Computed values

Within PBE, NbSiC2 in #156 is found to have a mean atomic volume of 12 Å^3/atom.

Zn2AgBiO4 in Pmc21 (+3% biaxial strain in the (001) plane) was studied in PBEsol, where its lattice parameter along the a axis equals 3.152 Å, its unit-cell parameter b equals 11.79 Å, its c-axis lattice parameter equals 6.048 Å, its theoretical density equals 7.560 g/cm^3, its average nearest-neighbor distance equals 2.068 Å and its shortest O–neighbor distance in the first coordination shell equals 2.034 Å.

Within SevenNet-l3i5 (machine-learned potential), Hf3ZrO8 in C2/c is found to have a Hill-averaged shear modulus GH of 41.31 GPa, a Young's modulus (Voigt–Reuss–Hill average) of 114.5 GPa, a max. Γ phonon freq. (computed cell) of 703.5 cm-1, an energy relative to the Amm2 ordering of -0.717 meV/atom, a VRH Poisson's ratio of 0.386 and a vL (polycrystal) of 4.917 km/s.

Within MACE-MPA-0 (machine-learned potential), V6PtPd in #123 (-1% (001) biaxial strain) is found to have a mean atomic volume of 14 Å^3/atom.

In experiments on unstrained KBe2BO3F2 (R32), the volume is 11.78 Å³/atom (diffraction). Within PBE, KBBF (KBe2BO3F2) (-2.25% (0001) biaxial strain) is found to have a mean atomic volume of 12 Å^3/atom.

Within PBEsol, Mn2Pt3Ni3 in #47 is found to have a mean atomic volume of 13 Å^3/atom.

In experiments on Cd0.2Zn0.8S (alloy, F-43m), the band gap is 3.25 eV (film, 190 nm, optical absorption). ordered Cd0.2Zn0.8S in #156 (+2% (0001) biaxial strain) was studied in r²SCAN, where its calculated band gap equals 2.0 eV.

Ga2TeSe in P3m1 was studied in r2SCAN+rVV10 (remark: doubtful: it includes the strain energy of another functional's geometry), where its heat of formation equals -0.5 eV atom⁻¹.

Within PBEsol, RuFeAl2 in P4/mmm is found to have an electronic DOS in a window of about ±0.2 eV centered on the Fermi energy of 0.941 states/eV per atom, a mean magnitude of the group velocity on the Fermi surface of 3.451 10⁵ m/s and a spin polarization P close to the Fermi level of -48.18 %.

Within rSCAN, Co3InN in #221 is found to have a magnetic moment per atom of 0.6 Bohr magnetons per atom.

Sr2RuSnO6 in #87 was studied in PBEsol, where its mean atomic volume equals 13 Å^3/atom.

Within PBEsol, ordered GeS0.2Se0.4Te0.4 in #1 (Cm site ordering, fraction of unlike pairs = 0%) is found to have a mean atomic volume of 23 Å^3/atom.

Ta2Si4C5 in #166 (under 3 GPa pressure) was studied in r²SCAN, where its electronic DOS in a window of about ±0.4 eV centered on the Fermi energy equals 0.165 states/eV per atom.

In6PNAs4 in #25 (-2.4% (001) biaxial strain) was studied in PBEsol, where its lattice parameter along the a axis equals 4.042 Å, its unit-cell parameter b equals 12.26 Å, its c-axis lattice parameter equals 5.977 Å, its theoretical density equals 5.796 g/cm^3, its average nearest-neighbor distance equals 2.435 Å and its shortest As–neighbor distance in the first coordination shell equals 2.588 Å.

Na4AgAlSn2 in C2/m (+1% uniaxial strain along [001]) was studied in PBEsol, where its E_strain equals 0.248 meV/atom and its σ_uniaxial (tensile > 0) equals 0.421 GPa.

Within LDA, ordered Sc0.5In0.5N in #166 is found to have an elastic constant C13 of 113.5 GPa, an elastic constant C33 of 376.2 GPa and an elastic constant C44 of 91.47 GPa.